How well do first-principles methods describe K2MoI4O14 (C2/c)?

### Volume
| source | value | notes |
|---|---|---|
| DFT-r2SCAN | 16.28 Å³/atom | calculated |
| measured | 16.26 Å³/atom | 293 K, diffraction |